| formula | space group | system | theory | calculated electronic band gap [eV] | experimental value |
|---|---|---|---|---|---|
| Mg2CdZnO4 | Pm, #6 | (001) in-plane biaxial strain of -0.8% | HSE06@PBE | 2.77 | - |
| Ba3ZrTi2O9 | P4mm, #99 | +1% uniaxial strain parallel to [100] | optB88-vdW | 1.77 | - |
| Al3P2As | P3m1 | -0.5% uniaxial strain along [0001] | PBE | 1.55 | - |
| Fe (iron) | I4/mmm, #139 | (110)-plane biaxial strain: -3.6%, cell clamped out of plane | r2SCAN | 0.00 | unstrained Fe (phase not stated): band gap = 0 eV (a metal, no gap) |
| AgCrTe2 | R3m | +3% biaxial strain in the (0001) plane | LDA | 0.00 | - |
| Au5HCl4 | I4/mmm, #139 | - | r2SCAN+D4 | 0.22 | - |
| body-centered cubic strontium | - | - | r2SCAN | 0.00 | Sr (fcc, Fm-3m): band gap = 0 eV (a metal, no gap) |
| MoSSe | - | sheet | r2SCAN+rVV10 | 0.00 | - |
| InS (indium monosulfide) | P6_3/mmc, #194 | starting model isostructural with NiAs | HSE06 | 0.00 | InS (orthorhombic, Pnnm): band gap = 2.11 eV (single crystal, 10 K, optical absorption) |
| K4PtPd | R-3m, #166 | - | PBEsol0 | 1.58 | - |
| HfSnS4 | I-4m2, #119 | - | HSE06 | 1.65 | - |
| HfZrMo2N4 | P-6m2, #187 | - | PBEsol | 0.00 | - |
| PtAu | P-6m2, #187 | - | r2SCAN | 0.00 | Au0.5Pt0.5 (alloy): band gap = 0 eV (metallic, no gap) |
| Ga6AlAs6Sb | Cm, #8 | (001) in-plane biaxial strain of +0.8% | PBE | 0.37 | - |
| high quartz (silica) | - | (10-10) in-plane biaxial strain of -1.5% | HSE06@PBE | 7.43 | unstrained SiO2 (quartz, P3121): band gap = 9.0 eV (approximate) |
| Ni2SeO | P4/mmm, #123 | under 5 GPa pressure | WC | 0.00 | - |
| Ta3Zr2NbN3 | Cm, #8 | (001) in-plane biaxial strain of +1.5% | PBE | 0.00 | - |
| NbOI2 (niobium oxide diiodide) | C2, #5 | -2% uniaxial strain parallel to [001] | PBE0@PBE | 2.28 | NbOI2 (C2): optical gap = 1.74 eV (nanostructure, 100 nm, optical absorption) |
| SnCl4 (tin tetrachloride) | P2/c, #13 | - | rev-vdW-DF2 | 1.86 | - |
| GeAs2S2Te2 | R3m, #160 | at the lattice parameters of GeSb2S2Te2 | rVV10 | 0.31 | - |
| ordered Ge0.5625Si0.4375 | P3m1, #156 | - | PBE | 0.18 | - |
| HfWO5 | Pm, #6 | - | PBEsol | 0.34 | - |
| ZrSe2 (zirconium diselenide) | P4_2/nmc, #137 | - | HSE06@PBE | 1.34 | ZrSe2 (P-3m1): band gap = 1.18 eV |
| 2H-tungsten diselenide | P6_3/mmc, #194 | (0001) in-plane biaxial strain of -1.2% | HSE06@PBE | 1.28 | unstrained WSe2 (2H, P63/mmc): band gap = 1.2 eV |